- TbMnO3 in Pnma: revPBE (remark: 4f levels left out) theoretical minimum direct energy gap 0.99 eV; vs measured: smallest direct gap = 1.7 eV (single crystal, 295 K, ellipsometry)
- tetragonal WOCl4 in I4, #79: HSEsol theoretical minimum direct energy gap 3.15 eV
- tetragonal TiAg2Cs2S4 in P42/mcm, #132: revTPSS theoretical minimum direct energy gap 1.92 eV
- InSb2S4Cl in C2/m: r²SCANh theoretical minimum direct energy gap 2.32 eV; vs measured: band gap = 1.8 eV (UV-vis diffuse reflectance)
- monoclinic Tl2Te3 in Cc, #9: optB86b-vdW theoretical minimum direct energy gap 0.60 eV; vs measured: Tl2Te3 (C2/c): band gap = 0.7 eV
- perovskite RhLaO3: HSEsol theoretical minimum direct energy gap 2.13 eV; vs measured: band gap = 1.35 eV
- orthorhombic FeGdO3 in Pnma, #62: HSE06 theoretical minimum direct energy gap 3.64 eV; vs measured: band gap = 2.21 eV (powder, UV-vis absorption)
- orthorhombic AgVO8I2 in Pccn, #56, on the r2SCAN structure: r²SCANh theoretical minimum direct energy gap 2.31 eV
- orthorhombic CuPbAsS3 in Pmn21, #31: LDA theoretical minimum direct energy gap 0.68 eV; vs measured: band gap = 1.31 eV (orthorhombic)
- rhombohedral LuNaS2 in R-3m, #166: r2SCAN theoretical minimum direct energy gap 3.67 eV
- hexagonal Na3Sb in P63/mmc, #194: vdW-DF-cx theoretical minimum direct energy gap 0.46 eV; vs measured: band gap = 1.1 eV (α)
- LBO (LiB3O5), on the r2SCAN structure: evGW0 theoretical minimum direct energy gap 10.36 eV; vs measured: band gap = 7.75 eV (298 K, direct)